Calculations on Li5O(O2)F (space group P3m1) with r2SCANh yield a volume of 8.7 Å^3/atom.

Calculations on MnRh2H3 (space group Cmmm) with DFT-r2SCAN yield a theoretical electronic band gap of 0.00 eV.

Calculations on RbHgCl3 (space group P63/mmc) with DFT-r2SCAN yield a volume of 30.0 Å^3/atom.

With an optimally tuned hybrid (PBE-based, with a spin-orbit correction), we obtain for Li2ZnGeO4 (space group Pc) an excess of the minimum direct energy gap over Eg as predicted by the optimally tuned hybrid of 0.00 eV.

With r2SCAN+U, at 300 K with vibrations, we obtain for ZnCr2O4 (space group Fd-3m) an atomic volume at 300 K with phonon contributions (r2SCAN+U) of 10.42 Å^3/atom. In experiments on ZnCr2O4 (Fd-3m), the volume is 10.32 Å³/atom (298 K, diffraction).

With r2SCAN+rVV10, we obtain for Cu3PSe3S (space group Pmn21) an enthalpy of formation of -0.24 eV atom⁻¹.

Calculations on BaVO3 (space group Pm-3m) with r2SCAN+U yield a volume of 12.2 Å^3/atom.

Calculations on Sr2MnScO6 (space group Fm-3m) with DFT-r2SCAN yield an enthalpy of formation of -2.89 eV atom⁻¹.

With DFT-PBE, we obtain for α-CsCrCl3 (space group P63/mmc) a magnetization M of 0.00 μ_B/atom.

With DFT-r2SCAN, we obtain for KInS2 (space group P41212) a crystal density of 3.19 g/cc, an energy relative to the most stable decomposition products of 42 meV per atom and an energy of cohesion of 3.40 eV atom⁻¹.

Calculations on InSn2I4Cl (space group Fmm2) with an optimally tuned hybrid (PBE-based) yield a tuned percentage of short-range HF exchange of 35.6 % and a spread Ω of the Wannier function used in the optimal tuning of 3.03 Å².

Calculations on SiTeS (space group R-3) with DFT-r2SCAN yield a magnetization M of 0.00 μ_B/atom.

Calculations on CrTe2 (space group Pnnm) with DFT-r2SCAN yield a largest atomic magnetic moment of 2.92 μ_B, a μ0M of 0.34 T, a spin polarization ratio at the Fermi energy (absolute value) of 23 % and an energy change from FM to the most stable non-FM ordering of 9 meV per magnetic atom. As measured, CrTe2 (P-3m1) has a saturation moment per atom of 0.7 μB (magnetisation).

Calculations on Nb2FeC (space group P63/mmc) with DFT-PBE yield a magnetization M of 0.42 μ_B/atom.

With DFT-r2SCAN, we obtain for BeCo2O4 (space group Fd-3m) a bulk modulus B0 of 247 GPa.

Calculations on VO (space group P63/mmc) with r2SCAN+U yield an elastic shear modulus of 107.2 GPa.